According to HSE, Au1 Cu1 Pd2 (space group P4/mmm, No. 123) (remark: doubtful: it relaxed to a cell whose proportions differ from the given one's by over 8%; without LO-TO splitting) has a highest zone-center phonon of 203 cm-1. According to GGA-PBEsol, NiAu2Zn (space group I-4m2) (remark: without LO-TO splitting) has a highest zone-center phonon of 184 cm-1. According to GGA-PBEsol, ordered Zr0.75Ti0.25Se2 (space group Cm, No. 8) has a theoretical band gap of 0.22 eV. According to r2SCAN+rVV10, Ba2 Co1 Ga1 (space group R3m, No. 160) (uniaxial [11-20] strain of +1%) has a density of states within about 0.2 eV of the Fermi level of 1.182 states/eV per atom, an energy relative to the unstrained cell of 0.079 meV/atom and a uniaxial stress, positive in tension of 0.099 GPa. According to r²SCAN, ordered AlP0.75As0.25 (space group P-4m2, No. 115) (uniaxial [100] strain of -0.8%) has a theoretical band gap of 1.65 eV. According to HSE, Ag2 Au1 Cl6 Na3 (space group C2/m, No. 12) has a theoretical smallest direct gap of 4.573 eV. At the PET-OMAD-S (machine-learned potential) level, Mg1 Pd3 (space group I4/mmm, No. 139) shows a lowest optical phonon at the zone centre (negative if imaginary) of 127.4 cm⁻¹. At the SevenNet-0+D3(BJ) (machine-learned potential) level, Se2 Si1 (space group P-3m1, No. 164) shows a lowest optical phonon at the zone centre (negative if imaginary) of 107.6 cm⁻¹. According to optB86b-vdW, La2Mn2O3Se2 (space group I4/mmm) has a theoretical band gap of 0.43 eV. Experimentally, it has an optical gap of 1.38 eV (powder, absorption onset). According to SevenNet-l3i5 (machine-learned potential), As1 Co1 La1 (space group I4_1md, No. 109) (constrained to the LaRhAs lattice) (remark: without LO-TO splitting) has a highest zone-center phonon of 173 cm-1. At the GGA-PBEsol level, LiCdPS4 (space group I-4) (on the lattice of LiCdPSe4) shows a static dielectric constant of 8.9. According to SevenNet-0+D3(BJ) (machine-learned potential), Cd1 Ge1 K2 S4 (space group I-4, No. 82) has a lowest optical phonon at the zone centre (negative if imaginary) of 52.68 cm⁻¹. According to GGA-PBEsol, Be3 Cd3 Se2 Te4 (space group P3m1, No. 156) has an elastic constant C13 of 33.27 GPa, an elastic constant C33 of 120.5 GPa, an elastic constant C44 of 14.26 GPa, a Poisson's ratio (Hill average) of 0.338, a longitudinal speed of sound in a polycrystal of 3.639 km/s and a transverse speed of sound in a polycrystal of 1.799 km/s. According to r²SCAN, Al1 Ga1 La6 Tl4 (space group C2/m, No. 12) has a formation energy of -0.51 eV/atom. At the DFT-LDA level, B1 Ru1 (space group P6_3/mmc, No. 194) (remark: doubtful: it includes the strain energy of another functional's geometry) shows an energy relative to the P-6m2 structure of 83.10 meV/atom. According to PET-OMAD-S (machine-learned potential), Ti3Ta6Mo2W (space group Immm) has a formation energy of -0.05 eV/atom.